Q: What does HSE06@PBE give for the neutral V_As defect in As2 O9 Si3 [P63/m] (28-atom supercell)?
A: The calculated maximum gap around the Fermi energy is 4.278 eV, the calculated HOMO-LUMO gap is 1.570 eV, the total spin magnetic moment of the cell is 3 μB and the largest single-site spin moment (m_max) is 0.545 μB.

Q: What does DFT-PBEsol give for Nd1 Rh2 Si2 [I4/mmm]?
A: The lattice parameter along the a axis is 4.058 Å and the cell length c is 10.09 Å.
When it is measured, a = 4.059 Å (powder diffraction).

Q: What does DFT-PBEsol give for the neutral V_O defect (next to 3 Sn) in ordered Sn0.75Si0.25O2 [Cmmm] (24-atom simulation cell, with respect to the elemental phases) (remark: doubtful: it includes the strain energy of another functional's geometry)?
A: The defect formation energy is 3.84 eV.

Q: What does DFT-PBEsol give for the (11-20) Al1 As3 Ga1 In1 surface [P3m1] (thickness t = 8.2 Å)?
A: The valence band maximum below the vacuum level is 5.12 eV.

Task: estimate the MACE-MPA-0 (machine-learned potential) result for Cd2 O4 Pb1 [Fd-3m].
Answer: V/N 15.2 Å³/atom

Q: What does DFT-PBE give for Ga7 Li4 Pt4 Zn1 [Immm] (dopants close together) (remark: doubtful)?
A: The DOS near EF (about ±0.4 eV) is 0.247 states/eV per atom.

Task: estimate the rev-vdW-DF2 result for the (110) Ge2 Nb1 Si2 Ti1 surface [F222] (thickness t = 8.5 Å).
Answer: workfunction 4.35 eV

Task: estimate the SCAN result for Fe1 Mn1 Ni9 Pt1 [Amm2] (remark: doubtful: it includes the strain energy of another functional's geometry).
Answer: formation enthalpy -0.15 eV atom⁻¹

Q: What does DFT-PBEsol give for the neutral V_Al defect (site 2 of 3) in ordered Ga0.5Al1.5O3 [R3] (40-atom supercell)?
A: The largest single-site spin moment (m_max) is 0.341 μB.

Task: estimate the DFT-PBE result for CuPt-ordered Ga0.5Al0.5As (remark: doubtful: it includes the strain energy of another functional's geometry).
Answer: formation enthalpy -0.41 eV atom⁻¹

Q: What does rev-vdW-DF2 give for Mo3 Se2 Te6 W1 [P3m1]?
A: The lattice parameter along the a axis is 3.475 Å and the cell length c is 27.66 Å.

Task: estimate the DFT-PBE result for the neutral V_Sr defect in cubic Laves phase SrPd2 (24-atom supercell).
Answer: DOS near EF (about ±0.4 eV) 0.451 states/eV per atom

Q: What does DFT (LDA) give for Nb2 O5 [P2/m]?
A: The V/N is 13.5 Å³/atom.
Experimentally, Nb2 O5 (C2/c) has a volume of 11.91 Å³/atom (diffraction).

Q: What does DFT-PBEsol give for ThP [Pm-3m]?
A: The DOS near EF (about ±0.4 eV) is 0.669 states/eV per atom, the VRH shear modulus G is 51.99 GPa, the E_VRH is 135.6 GPa, the second-order elastic constant C11 is 217.8 GPa, the second-order elastic constant C12 is 63.84 GPa and the second-order elastic constant C44 is 39.79 GPa.

Q: What does TPSS give for Ge2 Pb1 Si1 [P-4m2]?
A: The DOS near EF (about ±0.4 eV) is 0.137 states/eV per atom and the Γ-point frequency of the computational cell's topmost phonon branch is 345.7 1/cm.

Task: estimate the DFT-r2SCAN result for the Ca_K defect (12-fold site) in K3 Nb1 O8 [I-42m] (Ca doping level: 16.7%).
Answer: lattice parameter along the a axis 6.679 Å, cell length c 7.837 Å, mean dopant–neighbour distance over the 12 closest atoms 2.762 Å and relative change in volume per atom -2.895 %

Q: What does SCAN give for Ag1 H2 Li1 Pt1 [C2/c]?
A: The DOS near EF (about ±0.4 eV) is 0.094 states/eV per atom.

Task: estimate the PET-MAD-S 1.6 (machine-learned potential) result for the neutral B_i defect in Al4 Cu1 Ru1 [P4/mmm] (24-atom simulation cell, with respect to the elemental phases).
Answer: defect formation energy -0.07 eV

Task: estimate the DFT-PBEsol result for the (111) surface of Cs2GeCl6 [Fm-3m] (17.7 Å film).
Answer: valence band maximum below the vacuum level 6.54 eV

Task: estimate the DFT-PBEsol result for Zn substituting for Au in CaAu2Cd [Fm-3m] (1 in 16).
Answer: DOS near EF (about ±0.4 eV) 0.372 states/eV per atom

Q: What does DFT-r2SCAN give for the neutral In_Ga defect (site 2 of 2) in Al1 Ga2 In3 N6 [Cm] (36-atom supercell)?
A: The mean outward displacement of first-shell atoms from the defect site is 0.160 Å and the maximum atomic displacement in the host lattice is 0.169 Å.

Task: estimate the DFT-PBE result for a sheet of HfSn3Se6S2.
Answer: electron affinity 5.74 eV

Task: estimate the DFT-PBE result for a neutral Lu vacancy in RbLuOS [R3m] (28-atom cell, from the pure elements) (remark: doubtful).
Answer: defect formation energy 7.86 eV

Q: What does MACE-MPA-0 (machine-learned potential) give for Nb1 S3 Se4 Te1 W3 [Cm] (remark: doubtful: it includes the strain energy of another functional's geometry)?
A: The mixing enthalpy with respect to Cm W4S3Se4Te and Cm Nb4S3Se4Te is -0.085 meV/atom.

Task: estimate the HSE06@PBE result for a sheet of Ga4Te2SeS [Pm] (2 layers).
Answer: calculated Eg^dir 1.690 eV

Q: What does DFT-r2SCAN give for Zn substituting for Mg in MgCr2O4 [I41/amd] (1 in 4)?
A: The lattice parameter along the a axis is 5.923 Å, the cell length c is 8.261 Å, the mean dopant–neighbour distance over the 4 closest atoms is 1.963 Å and the relative change in volume per atom is -0.054 %.

Q: What does PET-OMat-S (machine-learned potential) give for the (001) Al2 Co1 Ni1 surface [P21] (thickness t = 13.7 Å)?
A: The γ_surf is 2.46 J/m².

Task: estimate the DFT-PBEsol result for Al1 Co1 Cu1 [F-43m].
Answer: lowest zone-centre optic mode frequency (negative when imaginary) 208.6 1/cm

Task: estimate the DFT-PBEsol result for Pb2CdS2Se [P3m1].
Answer: lattice parameter along the a axis 4.112 Å and cell length c 10.03 Å

Task: estimate the DFT-PBE result for CoPtSi4 [R-3m] (remark: without LO-TO splitting).
Answer: ω_max(Γ) 364 1/cm

Q: What does DFT-PBE give for the (100) Ge2 W1 surface [I4/mmm] (thickness t = 6.7 Å)?
A: The γ_surf is 1.94 J/m².

Q: What does PBE+D3(BJ) give for Se1 Te1 Ti1 [R3m]?
A: The formation enthalpy is -0.79 eV atom⁻¹.